First-principles data

We ran DFT-r2SCAN on chalcopyrite AgFeSe2 (I-42d) and found that its E_coh is 3.47 eV per atom. We ran rVV10 on orthorhombic perovskite LaGaO₃ and found that its E_form is -2.85 eV per atom. When CrC₆O₆ (Pnma) is calculated with PBE0, the E_form is -0.70 eV per atom. When spinel MgCr₂O₄ is calculated with BEEF-vdW (remark: in its own antiferromagnetic order), the net magnetization is 0.00 Bohr magnetons per atom. When CsSmGeSe₄ (P2₁2₁2₁) is calculated with revTPSS, the E_form is -1.25 eV per atom. We ran revPBE+D3 on Li₂WO₄ (R-3) and found that its atomic volume is 13.6 A^3/atom. In experiments on it, the volume is 13.61 Å³/atom (diffraction). When rock-salt RbI (Fm-3m) (at the r2SCAN+rVV10 geometry) is calculated with DFT-HSE06 (remark: on the structure from r²SCAN+rVV10, of the electrons alone, at long wavelengths), the index of refraction is 1.64 and the birefringence δ is 0.000. When it is measured, the refractive index is 1.647 (single crystal, at 589 nm, 298 K). When Ni2TiIn (Fm-3m) is calculated with PET-OMat (a learned potential that was trained on PBE), at its own relaxed structure and not DFT's, the E_form is -0.35 eV per atom. Measurements on it find a formation enthalpy of -114 kJ/mol (by high-temperature direct reaction calorimetry). When spinel ZnCr₂Se₄ is calculated with r²SCANh, the lattice parameter along the a axis is 10.536 Å. In experiments on ZnCr2Se4 (Fd-3m), a = 10.443 Å (cubic). We ran r²SCAN0 on orthorhombic BaCO₃ (Pnma) and found that its atomic volume is 15.1 A^3/atom. In experiments on it, the volume is 15.23 Å³/atom (diffraction). When rock-salt BaTe (Fm-3m) is calculated with B3LYP, the theoretical energy band gap is 2.91 eV. We ran r²SCANh on Cs₂ZnSn₃Se₈ (P2₁2₁2₁) and found that its theoretical minimum direct energy gap is 2.27 eV. In experiments on it, the band gap is 2.12 eV (orthorhombic).